Q: What does r2SCAN meta-GGA give for Sn<sub>2</sub>LiAs<sub>2</sub> (space group R-3m, #166)?
A: The longitudinal acoustic velocity (v<sub>L</sub>) is 3.21 km s⁻¹, the v<sub>T</sub> is 1.55 km s⁻¹ and the Debye temperature is 162 K.

Q: What does rev-vdW-DF2 give for Heusler LiPd2Ge (space group Fm-3m)?
A: The longitudinal acoustic velocity (v<sub>L</sub>) is 4.38 km s⁻¹, the v<sub>T</sub> is 1.85 km s⁻¹ and the Debye temperature is 240 K.
In experiments on LiPd2Ge (Fm-3m), the Debye temperature is 244 K (from the heat capacity's T³ term, on a polycrystal).

Q: What does LAK give for EuZn2P2 (space group P-3m1)?
A: The longitudinal acoustic velocity (v<sub>L</sub>) is 4.90 km s⁻¹, the v<sub>T</sub> is 2.92 km s⁻¹ and the Debye temperature is 350 K.

Q: What does r2SCAN meta-GGA give for diamond-cubic germanium?
A: The longitudinal acoustic velocity (v<sub>L</sub>) is 5.24 km s⁻¹, the v<sub>T</sub> is 3.23 km s⁻¹ and the Debye temperature is 372 K.
Measurements on it find a longitudinal speed of sound of 5.32 km/s, a transverse speed of sound of 3.18 km/s (298 K, quasi-isotropic) and a Debye temperature of 374 K (diamond, 300 K).

Task: estimate the vdW-DF-cx result for tetragonal strontium molybdate(VI).
Answer: longitudinal acoustic velocity (v<sub>L</sub>) 4.98 km s⁻¹, v<sub>T</sub> 2.70 km s⁻¹ and Debye temperature 366 K
Measurements on it find a longitudinal speed of sound of 5.106 km/s (298 K, Hill average from single-crystal elastic constants, ultrasonic pulse), a transverse speed of sound of 2.712 km/s (Hill average from single-crystal elastic constants, ultrasonic pulse) and a Debye temperature of 252 K (scheelite, from elastic constants).

Task: estimate the OFR2 result for niobium iron antimonide half-Heusler.
Answer: longitudinal acoustic velocity (v<sub>L</sub>) 5.84 km s⁻¹, v<sub>T</sub> 3.17 km s⁻¹ and Debye temperature 406 K
Experimentally, it has a Debye temperature of 375 K (polycrystal, calorimetric, C/T vs T² fit below 11 K).

Q: What does DFT (PBEsol) give for B2 CdTm?
A: The longitudinal acoustic velocity (v<sub>L</sub>) is 3.36 km s⁻¹, the v<sub>T</sub> is 1.78 km s⁻¹ and the Debye temperature is 200 K.

Q: What does OFR2 give for V<sub>2</sub>CAs MAX phase?
A: The longitudinal acoustic velocity (v<sub>L</sub>) is 7.58 km s⁻¹, the v<sub>T</sub> is 4.34 km s⁻¹ and the Debye temperature is 628 K.
Experiment gives it a Debye temperature of 444 K (211 MAX phase, calorimetric).

Q: What does rVV10 give for hcp elemental ruthenium?
A: The longitudinal acoustic velocity (v<sub>L</sub>) is 6.77 km s⁻¹, the v<sub>T</sub> is 3.96 km s⁻¹ and the Debye temperature is 540 K.
When Ru (P63/mmc) is measured, the longitudinal speed of sound is 6728 m/s (polycrystal, 293 K), the transverse speed of sound is 3.93 km/s (single crystal, 295 K) and the Debye temperature is 600 K (0 K).

Q: What does vdW-DF3-opt2 give for bromellite (beryllium monoxide)?
A: The longitudinal acoustic velocity (v<sub>L</sub>) is 11.9 km s⁻¹, the v<sub>T</sub> is 7.27 km s⁻¹ and the Debye temperature is 1251 K.
As measured, it has a longitudinal speed of sound of 11910 m/s (porosity 0.006), a transverse speed of sound of 7.41 km/s (298 K) and a Debye temperature of 1173 K (approximate).

Task: estimate the optB86b-vdW result for fct iron platinum.
Answer: longitudinal acoustic velocity (v<sub>L</sub>) 4.83 km s⁻¹, v<sub>T</sub> 2.62 km s⁻¹ and Debye temperature 362 K
In experiments on FePt (L1_0, P4/mmm), the Debye temperature is 340 K (correlated Debye model).

Q: What does BLYP give for CaF<sub>2</sub> (calcium difluoride) (space group Fm-3m, #225)?
A: The longitudinal acoustic velocity (v<sub>L</sub>) is 6.42 km s⁻¹, the v<sub>T</sub> is 3.50 km s⁻¹ and the Debye temperature is 474 K.
When it is measured, the longitudinal speed of sound is 6.667 km/s (fluorite, 298 K, Hill average of single-crystal constants, pulse ultrasonic), the transverse speed of sound is 3.62 km/s (fluorite) and the Debye temperature is 470 K (calorimetric, Debye fit near T = 0.3 theta).